Computed values

compound & symmetry & system & theory & remark & result & observed \\
\hline
CdSnO3 & C2/m, #12 & - & DFT-LDA & - & calculated smallest direct gap 0.672 eV & CdSnO3 (Pnma): band gap = 3.0 eV (powder) \\
Ba4AsSe2I & P2/m, #10 & - & PET-MAD-S 1.6+D3(BJ) (machine-learned potential) & without LO-TO splitting & highest zone-center phonon 143 cm-1 & - \\
Li2SrI4 & C2/m, #12 & - & r2SCAN meta-GGA & - & hole mass (harmonic mean over directions) 0.983 m_e & - \\
HfTiCN & I4_1md, #109 & with the lattice vectors of HfZrCN & r2SCAN meta-GGA & - & resistivity at 300 K 48.9 μΩ cm & - \\
ZrRuTe & F-43m, #216 & uniaxial [111] strain of +0.8% & DSH & - & calculated band gap 1.48 eV & - \\
NaH & P6_3/mmc, #194 & - & GGA-PBEsol & - & static dielectric constant 10.2 & - \\
Mg4MnSe2Te3 & Imm2, #44 & - & GGA-PBEsol & not the ground state & transverse speed of sound in a polycrystal 1.778 km/s; elastic Debye temperature 192.7 K & - \\
NbCoNiAl & F-43m, #216 & at a pressure of 3 GPa & HSE06 hybrid DFT & - & density of states within about 0.2 eV of the Fermi level 0.397 states/eV per atom; spin polarisation near the Fermi level -3.70 %; largest spin moment on one atom 1.792 μB & - \\
CaZnAl & Imma, #74 & - & r2SCAN meta-GGA & - & resistivity at 300 K 15.5 μΩ cm & - \\
Cs2Cd2F4BrCl & I4mm, #107 & - & SevenNet-0 (machine-learned potential) & - & elastic constant C44 7.99 GPa; Poisson's ratio (Hill average) 0.323; longitudinal speed of sound in a polycrystal 3.033 km/s; transverse speed of sound in a polycrystal 1.550 km/s; elastic Debye temperature 171.5 K & - \\
ordered PbZr0.5Hf0.5O3 & R3m, #160 & - & GGA-PBEsol & - & volume 14.4 Å³/atom & - \\
CoAl4 & I4/mmm & - & GGA-PBEsol & - & formation energy -0.25 eV/atom & CoAl4 (phase not stated): formation enthalpy = -38.5 kcal/mol (298 K) \\